Formula & Symmetry & Functional & Remark & E$_f$ [eV/atom] & expt. \\
\hline
FePt$_5$ & No. 123 & MACE-MPA-0 (machine-learned potential) & - & -0.12 & - \\
Ni$_3$Ga & No. 139 & RPA@PBEsol & doubtful: it includes the strain energy of another functional's geometry & -0.28 & - \\
Y$_2$AuAg$_3$ & No. 99 & vdW-DF-cx & - & -0.50 & - \\
Na$_5$CuAs$_2$ & No. 166 & DFT (LDA) & doubtful: it includes the strain energy of another functional's geometry & -0.36 & - \\
WSi$_4$C$_5$ & No. 160 & DFT-r2SCAN & - & -0.11 & - \\
cubic PuAl$_3$ & - & PET-OMat-S (machine-learned potential) & - & -0.32 & PuAl3 (9-layer polytype, R-3m): formation enthalpy -180.7 kJ/mol (solution calorimetry) \\
CoNi4 & R-3m & DFT-PBEsol & - & 0.00 & - \\
NbNiNO & No. 129 & DFT-PBEsol & - & -0.84 & - \\
Zr$_5$Zn$_2$C$_3$ & No. 166 & DFT-HSE06 & - & -0.72 & - \\
Sc3Cu & Cmcm & DFT-PBEsol & - & -0.10 & - \\
ZrNbSi$_2$As$_2$ & No. 99 & DFT-HSE06 & doubtful: it includes the strain energy of another functional's geometry & -0.79 & - \\
Hf2FePb & Cmcm & MACE-MPA-0 (machine-learned potential) & - & -0.03 & - \\
Cu$_4$In$_3$Sn$_3$Sb$_2$ & No. 160 & DFT (LDA) & doubtful: it includes the strain energy of another functional's geometry & 0.03 & - \\
Sc2MnGeO6 & R3 & BEEF-vdW & doubtful: it includes the strain energy of another functional's geometry & -2.57 & - \\
HgGaSbSe & No. 160 & rSCAN & - & -0.29 & - \\
TiCoCuAl & No. 216 & DFT (LDA) & - & -0.46 & - \\
Co$_3$NiGa$_2$ & No. 164 & PET-OMat-S (machine-learned potential) & - & -0.16 & - \\
LaTiFe2Ge2 & P-3m1 & DFT-r2SCAN & - & -0.48 & - \\
MoCu$_5$ & No. 65 & DFT-PBEsol & - & 0.24 & - \\
C$_8$H$_9$N$_3$O$_2$S$_2$ & No. 2 & DFT-r2SCAN & doubtful: it includes the strain energy of another functional's geometry & -0.19 & - \\
Ta$_2$NbAsO$_{10}$ & No. 8 & SCAN & doubtful: it includes the strain energy of another functional's geometry & -2.50 & - \\
CoPt$_{12}$Ni$_3$ & No. 123 & MACE-MPA-0 (machine-learned potential) & - & -0.06 & - \\
Cs2GaInI6 & P4/mmm & DFT-HSE06 & doubtful: it includes the strain energy of another functional's geometry & -1.06 & - \\
Ti$_4$S$_5$Te$_3$ & No. 156 & rev-vdW-DF2 & - & -1.16 & - \\